Lattice constant c: calculated and measured

Pu3Si2 (P4/mbm). Calculations give 4.014 Å with GGA-PBEsol. In the lab it is 4.064 Å (tetragonal) and 4.048 Å (X-ray diffraction).

LiGd3GeS7 (P63). Calculations give 5.893 Å with PBE+U. Measurements give 5.753 Å (hexagonal).

LaCuOSe (P4/nmm). Calculations give 8.814 Å with r²SCAN, 8.642 Å with GGA-PBEsol and 8.852 Å with GGA-PBE. Experiment gives 8.801 Å, 8.798 Å and 8.812 Å.

K3N (P63/mcm). Calculations give 7.211 Å with r²SCAN. Experiment gives 7.592 Å (diffraction).

SrZn2Ge2 (I4/mmm). Calculations give 10.48 Å with GGA-PBEsol and 10.55 Å with r²SCAN. Measurements give 10.632 Å (powder XRD) and 10.61 Å.

Ca3N2 (R-3c). Calculations give 16.51 Å with r²SCAN and 16.45 Å with GGA-PBEsol. Experiment gives 16.63 Å.

t-Na3SbS4. Calculations give 7.357 Å with HSE, 7.208 Å with GGA-PBEsol and 7.34 Å with PBE0. Experiment gives 7.295 Å (tetragonal, synchrotron powder XRD), 7.291 Å (tetragonal, powder, structural analysis from earlier work), 7.29 Å (diffraction) and 7.277 Å (tetragonal).

hexagonal ErMnO3 (P63cm). Calculations give 11.5 Å with PBE+U. Measurements give 11.435 Å (hexagonal YMnO3 type) and 11.408 Å (polycrystal, X-ray diffraction).

defect chalcopyrite HgAl2Se4 (I-4). Calculations give 10.78 Å with GGA-PBEsol. Experiment gives 10.72 Å, 10.74 Å (defect chalcopyrite, 298 K) and 10.7 Å.

Chevrel-phase NdMo6Se8. Calculations give 11.93 Å with GGA-PBEsol. Experiment gives 11.93 Å (rhombohedral, hexagonal axes).

Zr5Sb3 (P63/mcm). Calculations give 5.786 Å with r²SCAN. In the lab it is 5.764 Å (hexagonal Mn5Si3-type, powder XRD Rietveld refinement).

χ-WCo3. Calculations give 4.094 Å with GGA-PBE, 4.109 Å with r²SCAN and 4.045 Å with GGA-PBEsol. In the lab it is 4.12 Å (DO19) and 4.116 Å (quoted from experiment).